{"formula": "Cu2CsBr3", "sg": "#63", "xc": "r²SCAN+rVV10", "mean atomic volume [Å3/atom]": 27.9, "expt.": "volume 29.52 Å³/atom (diffraction)"}
{"formula": "TaTi2Zr3O", "sg": "#227", "xc": "r²SCAN", "heat of formation [eV atom⁻¹]": -0.81}
{"formula": "Co5CaO10", "sg": "#15", "case": "temperature: 300", "xc": "HSE", "remark": "without scattering by spins, k-mesh untested", "lattice thermal conductivity along the most conductive direction at 300 K from the Boltzmann transport equation with HSE06 [W/m-K]": 44.17, "isotopically pure mean κ_L at 300 K (HSE06, BTE) [W/m-K]": 27.21, "a-axis lattice thermal conductivity at 300 K (BTE, HSE06) [W/m-K]": 8.66, "b-axis lattice thermal conductivity at 300 K (HSE06, phonon BTE) [W/m-K]": 34.82, "phonon thermal conductivity along c at 300 K from Boltzmann transport calculations with the HSE06 hybrid functional [W/m-K]": 44.17}
{"formula": "Ti3N2S2", "sg": "#164", "xc": "r²SCAN", "heat of formation [eV atom⁻¹]": -1.58}
{"formula": "Al2HgSiSb4", "sg": "#121", "case": "temperature: 600, bands: hse06, carriers: electrons, doping: 19", "xc": "r²SCAN's bands fitted to HSE06's (with spin-orbit coupling)", "bandgap of the input band structure (HSE06 with SOC) [eV]": 0.92}
{"formula": "CaSrNaGeN3", "sg": "#12", "xc": "r²SCAN", "heat of formation [eV atom⁻¹]": -0.71}
{"formula": "YSbO4", "sg": "#2", "xc": "r²SCAN", "bulk modulus K [GPa]": 160}
{"formula": "TaTiCaNaO6", "sg": "#7", "xc": "G₀W₀@r²SCAN, before the exciton", "calculated E_g (G0W0, no excitonic correction) [eV]": 4.47}
{"formula": "Bi2Co2TaSc", "sg": "#122", "xc": "r²SCAN", "heat of formation [eV atom⁻¹]": -0.23}
{"formula": "Rb2Er(SeO3)F3", "sg": "R3m", "xc": "HSE", "remark": "4f levels left out", "calculated band-gap energy [eV]": 6.46}
{"formula": "NdB3O6", "sg": "C2/c", "xc": "r²SCAN", "remark": "with a line 97% as strong at 1438 cm⁻¹", "position of the strongest Raman peak above 50 cm⁻¹ [cm^-1]": 366}
{"formula": "Mg3HgS4", "sg": "P-43m", "xc": "HSE", "mean atomic volume [Å3/atom]": 23.4}
{"formula": "CoV2B3", "sg": "#63", "xc": "r²SCAN", "heat of formation [eV atom⁻¹]": -0.61}
{"formula": "ReIrB4", "sg": "Pmma", "xc": "r²SCAN", "mean atomic volume [Å3/atom]": 9.2}
{"formula": "BaIr4Si4", "sg": "I4/m", "xc": "r²SCAN", "heat of formation [eV atom⁻¹]": -0.83}
{"formula": "TiLaSbO6", "sg": "#182", "case": "temperature: 300", "xc": "r²SCAN+U", "r²SCAN+U Boltzmann transport lattice thermal conductivity κ_lat along [001] at 300 K [W/m-K]": 6.73}